{"compound": "Ir2CoPdSi2", "space_group": "P3m1", "method": "vdW-DF-C09", "electronic density of states near the Fermi level (within about 0.4 eV) [states/eV per atom]": 0.680, "spin polarization near EF [%]": -27.31, "largest single-site spin moment (m_max) [Bohr magnetons]": 1.121}
{"compound": "Cu2PdSi", "space_group": "#119", "method": "DFT-PBEsol", "volume per atom [Å³ per atom]": 12.4}
{"compound": "AlCoRuMo", "space_group": "#47", "method": "PET-OMat-S (machine-learned potential)", "volume per atom [Å³ per atom]": 13.6}
{"compound": "ordered Sn0.5Ge2.5Pb", "space_group": "#25", "system": "under uniaxial strain of -0.75% in the [001] direction", "method": "DFT-PBEsol", "volume per atom [Å³ per atom]": 28.4}
{"compound": "Li2Ti3NbO8", "space_group": "P4332", "method": "DFT (r2SCAN)", "electronic density of states near the Fermi level (within about 0.4 eV) [states/eV per atom]": 0.384, "shear modulus (VRH average) [GPa]": 60.46, "E_VRH [GPa]": 158.0, "elastic stiffness constant C11 [GPa]": 197.7, "elastic stiffness constant C12 [GPa]": 105.2, "elastic stiffness constant C44 [GPa]": 72.33}
{"compound": "Li4CdN2", "space_group": "C2/m", "system": "-1.2% biaxial strain in the (0001) plane", "method": "r2SCAN+D4", "reciprocal of the direction-averaged inverse hole effective mass [m_e]": 1.199, "median optical excitation energy [eV]": 3.932, "strain energy per atom [meV per atom]": 1.492, "avg. in-plane stress (+ = tension) [GPa]": -1.816}
{"compound": "Mn2FePt2CoAl2", "space_group": "P-4m2", "method": "DFT (r2SCAN)", "remark": "doubtful: the run may have ended in a false, metastable or unconverged electronic or spin state", "electronic density of states near the Fermi level (within about 0.2 eV) [states/eV per atom]": 0.649, "spin polarization near EF [%]": -44.10, "largest single-site spin moment (m_max) [Bohr magnetons]": 3.664}
{"compound": "Ca3SnF2", "space_group": "Cmcm", "system": "at 1 GPa", "method": "GW (G0W0 from PBEsol)", "calculated VBM–CBM gap [eV]": 1.68}
{"compound": "Pb4GeSe2Te3", "space_group": "#107", "method": "PET-OMat-S (machine-learned potential)", "ΔEf [eV per atom]": -0.37}
{"compound": "CoNiAgCu", "space_group": "Pmm2", "method": "EAM (force field)", "K0 [GPa]": 127}
{"compound": "GeGaBiSe", "space_group": "#156", "method": "BLYP+D3", "remark": "doubtful: it relaxed to a cell whose proportions differ from the given one's by over 8%", "ΔEf [eV per atom]": -0.29}
{"compound": "Hf2Sn2S5Se3", "space_group": "Pm", "method": "HSE06+D3", "calculated smallest valence-to-conduction band gap at the same k-point [eV]": 1.287}
{"compound": "NbFeLaBaO6", "space_group": "#82", "method": "DFT-PBEsol", "magnetization M [μ_B/atom]": 0.40}
{"compound": "2H-NbS2", "method": "DFT (r2SCAN)", "remark": "doubtful: it includes the strain energy of another functional's geometry", "ΔEf [eV per atom]": -1.21, "observed": "NbS2 (phase not stated): formation enthalpy -356 kJ/mol (298.15 K)"}
{"compound": "Si2H2Cl4", "space_group": "#14", "system": "under uniaxial strain of +0.5% in the [001] direction", "method": "hybrid DFT (HSE06)", "calculated smallest valence-to-conduction band gap at the same k-point [eV]": 5.796}
{"compound": "RuSr2O4", "space_group": "#139", "system": "at a pressure of 15 GPa", "method": "MACE-MPA-0 (machine-learned potential)", "volume per atom [Å³ per atom]": 12.8, "observed": "RuSr2O4 (I4/mmm) at ambient pressure: volume 13.75 Å³/atom (diffraction)"}